First-principles data

We ran DFT (PBEsol) on CaIn₄Bi₂ (C2/m) and found that its volume is 27 Å^3/atom.
When Ga₄N₂AsSb (P3m1) is calculated with r2SCAN meta-GGA, the formation energy from the elements is -0.1 eV per atom.
We ran DFT (PBEsol) on MgPt₅ (Cmmm) and found that its wavenumber of the lowest-lying optical phonon at the Brillouin zone centre (negative if imaginary) is 95.60 1/cm.
When NbV₂Mo (F-43m) is calculated with DFT-LDA, the volume is 14 Å^3/atom.
When ordered AuGaSe₁.₅Te₀.₅ (C2) is calculated with DFT (PBEsol) (remark: doubtful: the gap is so narrow that the bands may be inverted), the hole conductivity effective mass (directional harmonic mean) is 0.363 mₑ.
When ordered Sn₁.₂₅Si₀.₇₅Pb (P3m1) (on the lattice of Sn5Ge4Si3) is calculated with r2SCAN meta-GGA, the electronic DOS in a window of about ±0.4 eV centered on the Fermi energy is 0.169 states/eV per atom.
When Mg5PdAl (P4/mmm) (on the lattice of Mg5PdIn) is calculated with SG4, the electronic DOS in a window of about ±0.2 eV centered on the Fermi energy is 0.344 states/eV per atom.
When BaMgIn₃ (I-4m2) (-0.5% biaxial strain in the (001) plane) is calculated with r2SCAN meta-GGA (remark: without LO-TO splitting), the highest optical phonon frequency at Γ is 194 1/cm.
We ran r²SCANh on Tl₂MnSnS₄ (I-42m) and found that its magnetization M is 0.0 μ_B/atom.
When CdPdAu6 (I4/mmm) (at 2 GPa) is calculated with r2SCAN meta-GGA (remark: without LO-TO splitting), the highest optical phonon frequency at Γ is 161 1/cm.
We ran HSE06 hybrid DFT on W₂MoGeC₄ (P3m1) and found that its electronic DOS in a window of about ±0.2 eV centered on the Fermi energy is 0.340 states/eV per atom.
When MoSi2-type Au₂Al (+1% biaxial strain in the (001) plane) is calculated with HSE12, the wavenumber of the lowest-lying optical phonon at the Brillouin zone centre (negative if imaginary) is 88.91 1/cm.
We ran MACE-MPA-0 (machine-learned potential) on Y₂RuNi (P4/mmm) (remark: without LO-TO splitting) and found that its highest optical phonon frequency at Γ is 189 1/cm.
We ran r2SCAN meta-GGA on Cu₂MgSiO₄ (C2/m) (remark: without LO-TO splitting) and found that its highest optical phonon frequency at Γ is 790 1/cm.
When ordered Ga₀.₅Al₀.₅Sb (C2/m) is calculated with PET-OMat-S+D3(BJ) (machine-learned potential), the incompressibility is 48 GPa.
When Ni₅Si (Cmmm) is calculated with HSE06 hybrid DFT, the computed E_gap is 0.0 eV.
We ran r2SCAN meta-GGA on SrSnV₂O₈ (P-3m1) (-4.5% biaxial strain in the (11-20) plane, other dimensions held) and found that its wavenumber of the lowest-lying optical phonon at the Brillouin zone centre (negative if imaginary) is -106.5 1/cm, its one-third of the trace of the high-frequency dielectric tensor is 3.563 and its mean long-wavelength refractive index is 1.888.
We ran PET-MAD-S 1.6 (machine-learned potential) on CuGaSiSe₄ (I-4) (remark: without LO-TO splitting) and found that its highest optical phonon frequency at Γ is 401 1/cm.
We ran r2SCAN meta-GGA on VHf₂NbC₄ (Cmmm) and found that its electronic DOS in a window of about ±0.2 eV centered on the Fermi energy is 0.390 states/eV per atom.
When TaCu₂Al₃ (P4/mmm) (on the lattice of TaCu2Zn3) is calculated with r2SCAN meta-GGA, the (ρλ)_c is 17.81 10⁻¹⁶ Ω m².
Experiment gives Mn4N (Pm-3m) at ambient pressure a volume of 11.57 Å³/atom (diffraction). We ran MACE-MPA-0 (machine-learned potential) on epsilon-tetramanganese nitride (at 6 GPa) and found that its volume is 10 Å^3/atom.
We ran DFT (PBEsol) on CuCdHgAs₂O₈ (P1) and found that its hole conductivity effective mass (directional harmonic mean) is 2.458 mₑ, its shear modulus (VRH average) is 20.03 GPa, its Hill-averaged Young's modulus is 53.83 GPa, its highest phonon frequency at q = 0 for the cell used in the calculation is 817.9 1/cm, its max. atomic spin moment m_s is 0.606 μB and its Poisson's ratio ν_H in the Hill approximation is 0.344.
When Ti₃N (Cmmm) (on the lattice of Ti3O) is calculated with HSE06 hybrid DFT, the computed E_gap is 0.0 eV.
When Cu₂CdTiS₂Se₂ (Fmm2) is calculated with DFT (PBEsol) (remark: doubtful), the hole conductivity effective mass (directional harmonic mean) is 0.819 mₑ.